Calculated properties

Crystal; Space group; System; measured; Theory; Remark; Result
Ru2CaSrO6; Imm2, No. 44; -; -; PBEsol; -; magnetic moment per atom 0.35 μB per atom
Bi3SbTe6; -; nanosheet, +0.8% biaxial strain in its plane; -; PET-OMat-S (machine-learned potential); -; "strain energy 0.824 meV/atom; avg. in-plane σ2D (tension > 0) 0.479 N/m"
GaLi2; P-62m, No. 189; -; -; PBE; doubtful; electronic density of states near the Fermi level (within about 0.2 eV) 0.293 states/eV per atom
Ni7CoSi4; P-3m1, No. 164; -; -; PBE; -; "unit-cell parameter a 3.903 angstrom; unit-cell parameter c 9.969 angstrom; volumetric mass density 7.348 g/cc; nearest-neighbor distance averaged over all atoms 2.334 angstrom; d_min(Co–first shell) 2.498 angstrom; longest Co–neighbour distance in the first coordination sphere 2.604 angstrom"
Ga5AsSb4; R3m, No. 160; -1% biaxial strain in the (10-10) plane; -; PET-MAD-S 1.6 (machine-learned potential); -; mean atomic volume 27.3 A^3/atom
CdSnSi2O7; C2; -; -; r2SCAN; doubtful: it includes the strain energy of another functional's geometry; formation energy from the elements -2.44 eV per atom
bismuth scandate (BiScO3); R3c, No. 161; -; BiScO3 (C2): volume = 13.73 Å³/atom (diffraction); PET-OMat-S (machine-learned potential); -; mean atomic volume 14.1 A^3/atom
Cu2Fe15Gd2; R-3m, No. 166; -; -; PBE+U; -; formation energy from the elements 0.04 eV per atom
Ba2ZrSnO6; P4/mmm; -; -; SevenNet-0 (machine-learned potential); -; compression modulus 146 GPa
CdZnSe2; R-3m; -; -; r2SCAN; doubtful; electronic density of states near the Fermi level (within about 0.2 eV) 0.113 states/eV per atom
Ni2ZrSb; P63/mmc, No. 194; -; -; PBEsol; -; formation energy from the elements -0.62 eV per atom
Mo5W3N8; P-6m2, No. 187; at 2 GPa; -; r2SCAN; -; mean atomic volume 10.0 A^3/atom
D022 vanadium trialuminide; I4/mmm, No. 139; +1.2% biaxial strain in the (001) plane; -; r2SCAN; -; lowest optical phonon frequency at Γ (imaginary shown as negative) 224.1 cm⁻¹
InAlNSb; P3m1; -; -; PBEsol; doubtful; mean Fermi velocity ⟨vF⟩ 4.003 10⁵ m/s
Al4PAs2Sb; I-42m, No. 121; -; -; PBE; -; formation energy from the elements -0.45 eV per atom
CsVBr3; P63/mmc; +4.5% biaxial strain in the (10-10) plane, other dimensions held; unstrained CsVBr3 (CsNiCl3 type, P63/mmc): ordered moment = 1.8 μB (for V, extrapolated to 0 K, neutron diffraction); PBEsol; not the ground state; "max. atomic spin moment ms 2.499 μB; strain energy 13.63 meV/atom; average of the two in-plane principal stresses (tension taken as positive) 1.395 GPa"
ZrSnTe4; P3m1; +1.6% biaxial strain in the (0001) plane; -; PBE+D3(BJ); -; out-of-plane strain ε⊥ for the (0001) orientation -1.271 %
MoTaS3Se; P-3m1, No. 164; +1.2% uniaxial strain along [11-20]; -; PBE+D3(BJ); -; "unit-cell parameter a 3.259 angstrom; unit-cell parameter c 24.31 angstrom; volumetric mass density 6.663 g/cc; nearest-neighbor distance averaged over all atoms 2.451 angstrom; d_min(S–first shell) 2.420 angstrom; longest S–neighbour distance in the first coordination sphere 2.445 angstrom"
LiNaS2; P63/mmc, No. 194; -3% biaxial strain in the (0001) plane; -; WC; -; calculated direct band gap 0.590 eV
GaInO2; -; nanosheet; -; PBE; -; "nearest-neighbor distance averaged over all atoms 2.051 angstrom; distance between the outermost atomic planes 4.242 angstrom; unit-cell parameter a 3.280 angstrom; ⟨dNN⟩ (O site, 3-fold coordination) 2.051 angstrom"
CaSe; Fm-3m; -; band gap = 3.85 eV; PBE0; -; calculated bandgap energy 3.94 eV
strontium zinc oxide (SrZnO2); P4/mmm, No. 123; -; -; MACE-MPA-0 (machine-learned potential); without LO-TO splitting; highest Γ-point phonon frequency 454 cm⁻¹
SnSi7; P-43m; -; -; PET-OMat-S (machine-learned potential); -; mean atomic volume 22.0 A^3/atom
Pd4SiGe3; Pm, No. 6; -; -; MACE-MPA-0 (machine-learned potential); -; "Voigt–Reuss–Hill shear modulus 43.69 GPa; modulus of elasticity (Hill average) 116.4 GPa"
GeSi4C5; I-4m2; +1.2% uniaxial strain along [110]; -; PBEsol; -; mean atomic volume 10.7 A^3/atom
Ge11Si; P3m1, No. 156; -; -; r2SCAN; doubtful: it includes the strain energy of another functional's geometry; formation energy from the elements 0.03 eV per atom
HgH2; P42/mnm; -; -; PBE; -; calculated bandgap energy 1.29 eV
VNbN2; Pmma, No. 51; -; -; MACE-MPA-0 (machine-learned potential); -; formation energy from the elements -0.97 eV per atom
Ru2CoPtAl4; P4/mmm; -; -; r2SCAN; -; formation energy from the elements -0.81 eV per atom
NiCoO2; R-3m, No. 166; -1.2% biaxial strain in the (11-20) plane; -; PBE; -; "electronic density of states near the Fermi level (within about 0.2 eV) 0.701 states/eV per atom; mean Fermi velocity ⟨vF⟩ 1.159 10⁵ m/s; electron spin polarization in an energy window around EF -99.95 %; max. atomic spin moment ms 2.373 μB; strain energy 2.225 meV/atom; average of the two in-plane principal stresses (tension taken as positive) -2.758 GPa"
MoWCo2O8; P2, No. 3; -3.6% uniaxial strain along [100]; -; PBE; -; "unit-cell parameter a 4.481 angstrom; unit-cell edge length b 5.800 angstrom; unit-cell parameter c 4.994 angstrom; volumetric mass density 6.725 g/cc; nearest-neighbor distance averaged over all atoms 1.889 angstrom; d_min(Mo–first shell) 1.801 angstrom"
VTaC2; P4/mmm, No. 123; on the lattice of TaNbC2; -; PBEsol; -; "nearest-neighbor distance averaged over all atoms 2.217 angstrom; ⟨dNN⟩ (V site, 6-fold coordination) 2.223 angstrom"